Simulation summary

Q: What does DFT-LDA give for a freestanding sheet of stannous sulfide (-1.5% biaxial strain in its plane)?
A: The E$_{vac}$ − E$_{CBM}$ is 3.52 eV.

Task: estimate the Stillinger-Weber (force field) result for Cd$_2$ZnS$_3$ (I$\bar{4}$m2, tetragonal).
Answer: C$_{44}$ 34.31 GPa, Poisson's ratio (Voigt–Reuss–Hill average) 0.282, longitudinal wave velocity of the polycrystalline aggregate 4.997 km/s, speed of sound (shear waves, polycrystal) 2.753 km/s and Debye temperature derived from elastic moduli 321.3 K

Task: estimate the DFT-LDA result for Al$_7$P$_4$As$_3$ (R3m, rhombohedral) (R3m order with 14% unlike pairs) (remark: doubtful: it includes the strain energy of another functional's geometry).
Answer: relative energy vs. the R3m ordering with 43% heteroatomic pairs 0.143 meV/atom

Q: What does DFT (r2SCAN) give for Mg$_2$ZnO$_3$ (P$\bar{3}$m1, trigonal) (+1.6% uniaxial strain along [0001])?
A: The computed minimum direct band gap is 3.861 eV.

Task: estimate the SCAN result for GaAl2N3 (P3m1).
Answer: computed bandgap energy 3.43 eV
As measured, GaAl2N3 (alloy, P63mc) has a band gap of 4.87 eV (film, optical transmittance and reflectance).

Q: What does DFT-LDA give for CoPtCu6 (P-6m2)?
A: The magnetization M is 0.17 μB/atom.

Task: estimate the MACE-MPA-0 (machine-learned potential) result for LaYAl2O6 (I-42m) (at 1.5 GPa).
Answer: average volume per atom 10.7 A^3/atom

Task: estimate the PET-OMat-S (machine-learned potential) result for ordered InAs$_{0.25}$Sb$_{0.5}$P$_{0.25}$ (Pm, monoclinic).
Answer: average volume per atom 32.3 A^3/atom

Task: estimate the r2SCAN+rVV10 result for HfTiS4 (P-3m1).
Answer: average volume per atom 20.8 A^3/atom

Task: estimate the DFT (PBEsol) result for Cd$_2$GaNbO$_6$ (P4/mmm, tetragonal).
Answer: heat of formation -1.67 eV/atom

Task: estimate the DFT (PBE) result for LiLaSnP$_2$ (Pmmm, orthorhombic) (on the lattice of LiLaPbP2).
Answer: density of states N(E) averaged over approximately E$_F$ ± 0.2 eV 0.319 states/eV per atom

Task: estimate the PBE+D3(BJ) result for Al$_2$GaN$_2$As (P3m1, trigonal).
Answer: average volume per atom 13.7 A^3/atom